Calculated properties

| Formula | Space group | System | Functional | Remark | Computed band gap [eV] | observed |
|---|---|---|---|---|---|---|
| Al₅Cu₂Rh₅Ti₂ | P4mm | - | GGA-PBEsol | - | 0.00 | - |
| 1T-tin disulfide | - | two-dimensional crystal, 2 layers | HSE06@PBE | - | 2.31 | SnS2 (P-3m1): band gap = 2.27 eV (monolayer) |
| AlNi₆Si | P4/mmm | - | revTPSS | - | 0.00 | - |
| AlInN₂ | P3m1 | - | HSE06@PBE | - | 2.06 | Al0.5In0.5N (alloy, wurtzite, P63mc): optical gap = 2.56 eV (film, sputtered on sapphire, degenerate n-type 10^20-10^21 cm-3, Burstein-Moss shifted) |
| Ti₂Cl₃Br₃ | Cm | two-dimensional crystal, 1 layer | PBE+D3(BJ) | doubtful: the gap is so narrow that the bands may be crossed or inverted | 0.07 | - |
| zinc-blende GaBi | F-43m | - | WC | - | 0.00 | - |
| Pb₂SnHfBa₄O₁₂ | I4/mmm | - | GGA-PBEsol | - | 0.56 | - |
| AlBAsSb | R3m | - | r²SCAN | - | 0.00 | - |
| ZnMgF₄ | I4₁md | - | mBJ | - | 7.74 | - |
| Ga₃Ta | I4/mmm | - | GGA-PBEsol | - | 0.00 | - |
| AgScGe (101̄0) surface | P6̄2m | 9.8 Å film | rev-vdW-DF2 | - | 0.00 | - |
| low quartz (silica) | - | (0001) surface, 9.1 Å film | HSE06@PBE | - | 5.64 | bulk SiO2 (quartz, P3121): band gap = 9.0 eV (approximate) |
| Mg2BrCl3 | - | sheet | HSE06@PBE | - | 4.89 | - |
| Lu₂AlScLa₄O₁₂ | Cm | - | GGA-PBE | - | 3.54 | - |
| body-centered tetragonal indium | - | - | GGA-PBE | - | 0.00 | band gap = 0 eV (a metal, no gap) |
| Mg₄Ca₂AsN₃ | Cm | - | HSE06+D4 | - | 0.72 | - |
| chromium trioxide | Ama2 | - | r²SCAN+rVV10 | - | 2.25 | optical gap = 2.0 eV (crystalline) |
| stannous sulfate | Pnma | - | HSE06@PBE | - | 5.05 | - |
| chalcopyrite magnesium germanium arsenide | - | - | r²SCAN | - | 1.22 | - |
| W₃MoS₈ | R3m | two-dimensional crystal, 1 layer | r²SCAN+D3(BJ) | - | 1.90 | Mo0.25W0.75S2 (R3m): optical gap = 1.9 eV (nanostructure, 1 layer, 295 K, reflectance contrast) |
| Pd₃Rb₂Se₄ | Fddd | - | revPBE | - | 0.94 | - |
| NaO₃Br (001) surface | P2₁3 | 13.3 Å film | GGA-PBEsol | - | 4.33 | bulk NaO3Br (P213): optical gap = 4.85 eV (single crystal, fundamental absorption, indirect transitions, optical absorption) |
| Sr2MgH6 | - | (10-10) film, about 9 Å thick (on the ordered crystal's own axes) | HSE06@PBE | - | 2.42 | - |
| Sc₃PO₇ | R3m | - | HSE | - | 6.77 | - |